Simulation summary

HfSiO4 (P2) by PBEsol → Hill shear modulus 19.63 GPa, VRH Young's modulus 50.68 GPa, Hill-averaged Poisson ratio 0.291, longitudinal sound speed in the polycrystalline material 3.708 km/s, polycrystalline shear wave velocity 2.013 km/s; vs experimental value: HfSiO4 (I41/amd): Young's modulus 297 GPa (powder, nanoindentation)
Ta4WZr2C7 (Cm) by PET-MAD-S 1.6 (machine-learned potential) → Hill shear modulus 151.2 GPa, VRH Young's modulus 378.8 GPa, Hill-averaged Poisson ratio 0.253, longitudinal sound speed in the polycrystalline material 6.139 km/s, polycrystalline shear wave velocity 3.532 km/s, Debye temperature from elastic constants 517.5 K
SiGe (P63/mmc) by SevenNet-l3i5 (machine-learned potential) → Hill shear modulus 16.85 GPa, VRH Young's modulus 47.05 GPa, elastic stiffness coefficient c11 80.75 GPa, elastic stiffness coefficient c12 64.90 GPa, elastic stiffness coefficient c13 74.62 GPa, elastic stiffness coefficient c33 118.4 GPa
AlSb (F-43m) by PET-MAD-S 1.6+D3(BJ) (machine-learned potential) → Hill shear modulus 26.25 GPa, VRH Young's modulus 67.44 GPa, elastic stiffness coefficient c11 74.95 GPa, elastic stiffness coefficient c12 40.82 GPa, elastic stiffness coefficient c44 35.04 GPa, Hill-averaged Poisson ratio 0.285; vs experimental value: shear modulus 31.9 GPa, Young's modulus 79.4 GPa (zincblende, isotropic polycrystal average), C11 87.69 GPa (single crystal, 298 K), C12 43 GPa, C44 41.6 GPa (300 K), Poisson's ratio 0.26 (polycrystal, 298 K)
ordered Mg0.5Cd0.5Se (P3m1) by LDA → Hill shear modulus 15.13 GPa, VRH Young's modulus 41.51 GPa, elastic stiffness coefficient c11 76.24 GPa, elastic stiffness coefficient c12 47.13 GPa, elastic stiffness coefficient c13 39.61 GPa
HfCoPtSi2 (Cmme) by PET-OMat-S (machine-learned potential) → Hill shear modulus 79.14 GPa, VRH Young's modulus 207.5 GPa, Hill-averaged Poisson ratio 0.311, longitudinal sound speed in the polycrystalline material 5.102 km/s, polycrystalline shear wave velocity 2.671 km/s, Debye temperature from elastic constants 363.7 K
Si5C3 (P-43m) by PBEsol → Hill shear modulus 111.9 GPa, VRH Young's modulus 273.9 GPa, elastic stiffness coefficient c11 277.6 GPa, elastic stiffness coefficient c12 109.3 GPa, elastic stiffness coefficient c44 135.4 GPa
AgRu3 (Pm-3m) by PET-OMat-S (machine-learned potential) → Hill shear modulus 98.89 GPa, VRH Young's modulus 259.9 GPa, elastic stiffness coefficient c11 326.7 GPa, elastic stiffness coefficient c12 186.1 GPa, elastic stiffness coefficient c44 124.3 GPa, Hill-averaged Poisson ratio 0.314
BiSbSe2Te (R3m) by LDA → Hill shear modulus 28.65 GPa, VRH Young's modulus 71.48 GPa, elastic stiffness coefficient c11 93.25 GPa, elastic stiffness coefficient c12 27.86 GPa, elastic stiffness coefficient c13 32.04 GPa
NbC (P-6m2) by MACE-MPA-0 (machine-learned potential) → Hill shear modulus 81.55 GPa, VRH Young's modulus 226.4 GPa, elastic stiffness coefficient c11 469.3 GPa, elastic stiffness coefficient c12 271.8 GPa, elastic stiffness coefficient c13 247.4 GPa, elastic stiffness coefficient c33 583.7 GPa; vs experimental value: NbC (Fm-3m): shear modulus 182 GPa, Young's modulus 580 GPa
HgCd2SeTe2 (P3m1) by SevenNet-l3i5 (machine-learned potential) → Hill shear modulus 12.43 GPa, VRH Young's modulus 33.45 GPa, elastic stiffness coefficient c11 56.96 GPa, elastic stiffness coefficient c12 28.33 GPa, elastic stiffness coefficient c13 23.73 GPa, elastic stiffness coefficient c33 59.96 GPa
MoTiCN (P4/mmm) by PET-OMat-S (machine-learned potential) → Hill shear modulus 123.0 GPa, VRH Young's modulus 322.5 GPa, elastic stiffness coefficient c11 408.9 GPa, elastic stiffness coefficient c12 283.3 GPa, elastic stiffness coefficient c13 140.1 GPa, elastic stiffness coefficient c33 616.9 GPa